With rSCAN, we obtain for V2AuAl (I4/mmm) a DOS near E_F (about ±0.2 eV) of 0.651 states/eV per atom. With DFT-PBEsol, we obtain for Ga2NAs (R3m, No. 160) (+1.6% biaxial strain in the (0001) plane) a DOS near E_F (about ±0.2 eV) of 0.129 states/eV per atom, an E_strain of 4.945 meV/atom and a mean in-plane stress (negative in compression) of 2.855 GPa. Calculations on manganese disulfide (P6_3mc, No. 186) (-3.6% biaxial strain in the (0001) plane, other dimensions held) with optB88-vdW yield a DOS near E_F (about ±0.2 eV) of 0.534 states/eV per atom, a near-E_F spin polarization of -10.86 % and a maximum local spin moment of 2.573 μ_B. In the lab, unstrained MnS2 (pyrite, Pa-3) shows an ordered moment of 5 μB (for Mn). With DFT-PBEsol, we obtain for In3BN2As2 (Cm, No. 8) a DOS near E_F (about ±0.2 eV) of 0.128 states/eV per atom. Calculations on iron monoboride (Pnma, No. 62) (spins ferromagnetic) with DFT-r2SCAN yield a DOS near E_F (about ±0.2 eV) of 0.603 states/eV per atom, a near-E_F spin polarization of -32.16 % and a maximum local spin moment of 1.901 μ_B. Measurements on FeB (Pnma) find an ordered moment of 1.1 μB (for Fe, 4 K, magnetisation). With DFT-HSE06, we obtain for NdNb2Al4 (I4/mmm, No. 139) a DOS near E_F (about ±0.2 eV) of 0.562 states/eV per atom, a near-E_F spin polarization of -35.54 % and a maximum local spin moment of 3.066 μ_B. Calculations on Fe5In (Cmmm, No. 65) with DFT-r2SCAN yield a DOS near E_F (about ±0.2 eV) of 0.555 states/eV per atom, a near-E_F spin polarization of -39.50 % and a maximum local spin moment of 2.794 μ_B. With HSEsol, we obtain for HfTiAsB (P63mc) (on the lattice of HfTiAsP) a DOS near E_F (about ±0.2 eV) of 0.278 states/eV per atom.